DFT results

We ran HSE06+D3 on SrBi2O4 (space group C2/m) and found that its calculated band gap is 3.72 eV.
We ran r2SCAN meta-GGA on SrNiIn4 (space group Cmcm) and found that its calculated band gap is 0.00 eV.
When Na5AgP6O18 (space group P1) is calculated with HSE06 hybrid DFT, the calculated band gap is 5.39 eV.
We ran DFT (PBEsol) on CrRu3B8 (space group P-6m2) and found that its calculated band gap is 0.00 eV.
We ran r2SCAN meta-GGA on Zr3C2Br2 (space group P-3m1) and found that its calculated band gap is 0.00 eV.
When BeAlSiO3N (space group P21/m) is calculated with DD-r2SCANH, the calculated band gap is 8.18 eV.
When LuAl4C3N (space group P3m1) is calculated with r2SCAN meta-GGA, the calculated band gap is 0.70 eV.
When alpha-silver gallium oxide is calculated with TASK, the calculated band gap is 1.73 eV. In experiments on AgGaO2 (R-3m), the band gap is 2.38 eV (α, delafossite).
When half-Heusler LiMgP (space group F-43m) is calculated with DD-r2SCANH, the calculated band gap is 2.63 eV. Experimentally, it has a band gap of 2.43 eV (optical).
When B2AsP (space group P-4m2) (start: r²SCAN) is calculated with GW (G₀W₀@r2SCAN), the calculated band gap is 2.00 eV.
When Ga2OSe2 (space group Cmc21) is calculated with HSE06 hybrid DFT, the calculated band gap is 3.20 eV.
When BeSiSb2 (space group I-42d) (start: r²SCAN) is calculated with GW (G₀W₀@r2SCAN), the calculated band gap is 1.13 eV.